First-principles data

Compound  Symmetry  System  experiment  Theory  Remark  Result
gallium borate (GaBO3)  R-3c  on the lattice of InBO3  -  HSEsol  -  computed minimum direct band gap 3.295 eV
cubic AlLaO3  -  -  -  r2SCAN  -  electron effective mass 0.56 m₀
C4NbTa3  I4/mmm  -2.25% uniaxial strain along [100]  -  PET-MAD-S 1.6 (machine-learned potential)  -  strain energy per atom 11.55 meV per atom; axial stress under uniaxial loading (tensile positive) -15.26 GPa
CuNaSe  P4/nmm  -  -  r2SCAN  without LO-TO splitting  maximum zone-center phonon frequency (no LO-TO splitting) 187 1/cm
GeSi2  P-3m1  +3.6% biaxial strain in the (0001) plane  -  PW91  -  lowest zone-center optical phonon frequency (negative if imaginary) 79.02 1/cm
Al5As2P3  I-4m2  -  -  optB88-vdW  -  harmonic mean of the directional hole effective masses 0.341 m₀
IGZO (InGaZnO4)  R3m  -3% uniaxial strain along [0001]  unstrained InGaZnO4 (R-3m): band gap = 3.27 eV (powder, optical gap)  PBEsol  -  computed minimum direct band gap 1.245 eV
MoSSe  -  sheet, +1.6% uniaxial strain in its plane, at right angles to a shortest lattice vector, other dimensions held  -  HSE06@PBE  doubtful  VBM depth below vacuum 6.14 eV
CdHgS4Zn2  P3m1  -  -  PBEsol  -  lattice parameter a 3.944 Å; lattice constant c 13.07 Å; density 5.394 g/cm³; mean NN distance 2.389 Å
LiAlSe2  R3m  -  -  PET-OMat-S (machine-learned potential)  -  bulk modulus B 32 GPa
C2SiZr  P6_3mc  -  -  PBE  doubtful  ε(0) 23.3
TiNbRu2  P4/mmm  -2.25% uniaxial strain along [110]  -  PBEsol  -  lowest zone-center optical phonon frequency (negative if imaginary) 136.9 1/cm
Ga3LaRh  I4mm  -  -  PET-OMat-S (machine-learned potential)  without LO-TO splitting  maximum zone-center phonon frequency (no LO-TO splitting) 231 1/cm
MnFeNi6  P4/mmm  +1.2% biaxial strain in the (110) plane  -  PBEsol  -  lattice parameter a 3.507 Å; lattice constant c 7.090 Å; density 8.818 g/cm³; mean NN distance 2.456 Å; minimum first-shell distance around Ni 2.456 Å; longest Ni–neighbour distance in the first coordination sphere 2.514 Å
WMo3N4  P3m1  P3m1 order with 6% unlike pairs  -  PBEsol  -  average DOS within approximately ±0.4 eV of the Fermi level 0.383 states/eV per atom
hexagonal dicobalt germanide  -  at 20 GPa  Co2Ge (NiAs type, P63/mmc) at ambient pressure: a = 3.92, c = 5 Å; Co2Ge (hexagonal, P63/mmc) at ambient pressure: density = 8.91 g/cm³ (theoretical)  r2SCAN  -  lattice parameter a 3.869 Å; lattice constant c 4.800 Å; density 10.16 g/cm³; mean NN distance 2.289 Å; minimum first-shell distance around Ge 2.234 Å; longest Ge–neighbour distance in the first coordination sphere 2.536 Å
Ta2VN3  R32  -  -  SevenNet-l3i5 (machine-learned potential)  without LO-TO splitting  maximum zone-center phonon frequency (no LO-TO splitting) 472 1/cm
lanthanum lutetium oxide (LaLuO3)  P3m1  -1% biaxial strain in the (0001) plane  unstrained LaLuO3 (perovskite, Pnma): static permittivity = 22 (single crystal)  PBEsol  -  ε(0) 20.5
GePt4Si3  Pm  -  -  PBE  -  ΔE_f -0.61 eV atom⁻¹
Al3In3N4P2  P3m1  -  -  PET-OMAD-S (machine-learned potential)  -  C44 38.28 GPa; polycrystalline Poisson's ratio ν (Hill average) 0.335; Vickers hardness predicted by an empirical model 6.454 GPa; polycrystalline longitudinal sound velocity 6.063 km/s; speed of sound (shear waves, polycrystal) 3.020 km/s; θ_D from the mean sound velocity 400.0 K
AgCo  P-6m2  -  -  PBEsol  -  computed band-gap energy 0.00 eV
MgCd2Zn2S5  R3m  at 6 GPa  -  PBE  -  lattice parameter a 3.889 Å; lattice constant c 48.42 Å; density 4.243 g/cm³; mean NN distance 2.357 Å; minimum first-shell distance around S 2.290 Å; longest S–neighbour distance in the first coordination sphere 2.481 Å
MgO2Zn  Pm  -  -  PBEsol  -  volume per atom 11.9 Å³/atom
B4Fe3Ni  Pmn2_1  -  -  PBEsol  -  ΔE_f -0.43 eV atom⁻¹